{"formula": "ordered Hg0.25Mg0.75S0.75Se0.25", "sg": "#156", "case": "on the lattice of HgCd3S3Se", "xc": "SevenNet-0 (machine-learned potential)", "G_VRH [GPa]": 19.45, "aggregate Young's modulus Y (VRH) [GPa]": 49.10, "stiffness matrix element C11 [GPa]": 61.16, "stiffness matrix element C12 [GPa]": 23.61, "stiffness matrix element C13 [GPa]": 17.68, "stiffness matrix element C33 [GPa]": 69.89}
{"formula": "ordered Hf0.5Zr0.5O2", "sg": "#7", "case": "-0.5% biaxial strain in the (001) plane", "xc": "PET-MAD-S 1.6 (machine-learned potential)", "E_strained − E_unstrained [meV per atom]": 0.823, "mean in-plane stress (negative in compression) [GPa]": -2.360}
{"formula": "La2TiO5", "sg": "Pnma", "xc": "PET-MAD-S 1.6 (machine-learned potential)", "volume per atom [Å3/atom]": 15.5, "experiment": "volume 15.47 Å³/atom (diffraction)"}
{"formula": "Cu5Pt", "sg": "#10", "xc": "MACE-MPA-0 (machine-learned potential)", "lowest Γ-point phonon frequency excluding acoustic modes (imaginary reported as negative) [cm-1]": 73.14}